First-principles data

When triclinic Fe3PtNi4 (space group P-1, triclinic) is calculated with HLE17, the magnetic moment is 1.42 μB per atom.
We ran SevenNet-l3i5 (machine-learned potential) on Se substituting for Sb in CsK2Sb (space group Fm-3m) (1 in 8) and found that its substitution energy is -1.12 eV.
When a (11-20)-oriented surface of rhombohedral Zr2AlN (space group R-3m, rhombohedral) (4.8 Å thick layer) is calculated with hybrid DFT (HSE06), the density of states within about 0.2 eV of the Fermi level is 0.328 states/eV per atom.
We ran MS2 on CsKAu2 (space group P4/mmm) and found that its volume is 34.8 Å³ per atom.
When a (11-20) film of Y2PtTe (about 12 Å thick (on the ordered crystal's own axes), with Pd for the outermost Pt) is calculated with DFT-PBEsol (remark: doubtful: the average over energy may be far from the value at the Fermi level itself, and can even change the other way), the density of states within about 0.2 eV of the Fermi level is 0.411 states/eV per atom.
We ran DFT (r2SCAN) on orthorhombic ordered Ga0.2Al0.8N (space group Imm2, orthorhombic) and found that its volume is 10.6 Å³ per atom.
We ran TASK on a hafnium-on-titanium substitution (Hf_Ti) in 1T-TiSe2 (1 out of 9) and found that its density of states within about 0.4 eV of the Fermi level is 0.200 states/eV per atom.
We ran DFT (r2SCAN) on orthorhombic CuTaNbSb3 (space group I2_12_12_1, orthorhombic) and found that its density is 9.835 g/cm³, its mean distance to the nearest neighbour is 2.791 Å, its lattice constant a is 5.322 Å, its lattice constant b is 5.322 Å, its lattice constant c is 16.76 Å and its mean distance from Nb to its 9 nearest neighbours is 2.880 Å.
We ran DFT (r2SCAN) on Si substituting for Ga in Ca2AuGa (space group Fm-3m) (1 in 8) and found that its substitution energy is 0.11 eV.
We ran DFT (r2SCAN) on a (010)-oriented surface of orthorhombic HfPtSi2 (space group Pmn2_1, orthorhombic) (17.1 Å thick layer) and found that its work function is 3.82 eV.
We ran hybrid DFT (HSE06) on EuAgSeF (space group P4/nmm) (remark: doubtful) and found that its calculated band gap is 1.15 eV. In the lab, EuAgSeF (P4/nmm) shows a band gap of 2.11 eV (powder, diffuse reflectance spectroscopy).
We ran hybrid DFT (HSE06) on Nb substituting for V in VP2O7 (space group P21) (1 in 4) and found that its calculated gap between filled and empty levels is 1.682 eV, its net spin moment of the cell is 4 μB and its largest spin moment on one atom is 1.662 μB.
We ran WC on a neutral aluminum antisite on the zinc site (Al_Zn) in rhombohedral Mg2Zn3Al (space group R-3m, rhombohedral) (cell size N_atoms = 24) and found that its density of states within about 0.4 eV of the Fermi level is 0.343 states/eV per atom.
We ran DFT (r2SCAN) on a (001) thin film of Ca2ScO3 (approximately 10 Å thick, {110} in cubic notation, with magnesium replacing the outermost calcium) and found that its density of states within about 0.2 eV of the Fermi level is 0.252 states/eV per atom.
We ran DFT (LDA) on a neutral zinc antisite on the mercury site (Zn_Hg) (site 2 of 2) in monoclinic Cd5Hg2ZnS8 (space group Cm, monoclinic) (48-atom simulation cell, with respect to the elemental phases) (remark: doubtful: it includes the strain energy of another functional's geometry) and found that its formation energy is -0.58 eV.
When an atomically thin sheet of rhombohedral MgSnGe2O6 (space group R3, rhombohedral) (2 ML) is calculated with vdW-DF2 (remark: doubtful: this method may have relaxed the cell to another structure than the given one), the cleavage energy is 0.30 J/m².
We ran DFT-PBEsol on a neutral aluminum antisite on the niobium site (Al_Nb) in cubic NbNiCuAl (space group F-43m, cubic) (32-atom simulation cell, with respect to the elemental phases) and found that its formation energy is -0.79 eV.
When orthorhombic BaCaAl4Se4Te4 (space group C222, orthorhombic) is calculated with DFT-PBEsol, the highest zone-centre vibration of the computed cell is 395.3 cm⁻¹ and the hole mass (harmonic mean over directions) is 0.604 m_e.
We ran DFT (LDA) on trigonal CsK2At3 (space group P-3m1, trigonal) and found that its hole mass (harmonic mean over directions) is 0.890 m_e.
We ran DFT (r2SCAN) on a tungsten-on-molybdenum substitution (W_Mo) (next to 2 Mo, 5 Se and 1 Te) in monoclinic ordered MoSe1.5Te0.5 (space group Pm, monoclinic) (1 out of 8) (remark: doubtful: it includes the strain energy of another functional's geometry) and found that its substitution energy is 0.36 eV.
We ran MS0 on tetragonal YNi2Zn4 (space group I4/mmm, tetragonal) and found that its density of states within about 0.2 eV of the Fermi level is 0.450 states/eV per atom.
When Ca2ZrO4 (space group Pbam) is calculated with hybrid DFT (HSE06), the lattice constant a is 5.711 Å, the lattice constant b is 9.878 Å and the lattice constant c is 3.281 Å.
When rhombohedral KTmS2 (space group R-3m, rhombohedral) is calculated with DFT (r2SCAN), the largest spin moment on one atom is 1.893 μB.
We ran optB86b-vdW on a lutetium-on-niobium substitution (Lu_Nb) in A15 Nb3Ir (1 out of 24) (remark: doubtful: it includes the strain energy of another functional's geometry) and found that its substitution energy is 0.65 eV.
We ran BLYP on As substituting for S (site 2 of 2) in a sheet of Mo3S2Se4 (25% As) (remark: doubtful) and found that its work function is 5.09 eV.
When Ga substituting for Pt in Pt3In2 (space group P63/mmc) (1 in 24) is calculated with DFT (r2SCAN), the substitution energy is 0.57 eV.
We ran DFT-PBEsol on Ga substituting for In (site 1 of 6) in In6AlP6As (space group R3m) (1 in 18) (remark: doubtful: it relaxed to a cell whose proportions differ from the given one's by over 8%) and found that its substitution energy is -0.30 eV.
We ran rev-vdW-DF2 on an yttrium-on-calcium substitution (Y_Ca) (next to 6 Ca and 8 Pd) in tetragonal Ca3LaPd4 (space group P4/mmm, tetragonal) (1 out of 12) and found that its density of states within about 0.4 eV of the Fermi level is 0.411 states/eV per atom.
We ran DFT (r2SCAN) on a neutral iron antisite on the tin site (Fe_Sn) in tetragonal Heusler FeRh2Sn (cell size N_atoms = 32) and found that its density of states within about 0.4 eV of the Fermi level is 0.461 states/eV per atom, its spin polarisation near the Fermi level is -40.47 %, its net spin moment of the cell is 37.35 μB and its largest spin moment on one atom is 3.516 μB.
When tetragonal Sc5MnCu4 (space group P4/mmm, tetragonal) is calculated with hybrid DFT (HSE06), the density of states within about 0.2 eV of the Fermi level is 0.549 states/eV per atom, the spin polarisation near the Fermi level is 1.06 % and the largest spin moment on one atom is 4.310 μB.
When triclinic Pt7Ni4 (space group P-1, triclinic) is calculated with MEAM (force field), the lowest optical phonon at the zone centre (negative if imaginary) is 75.00 cm⁻¹.
We ran vdW-DF on Sn substituting for Al in LiCd2AlSe4 (space group I-4) (1 in 5) and found that its net spin moment of the cell is 0.920 μB and its largest spin moment on one atom is 0.164 μB.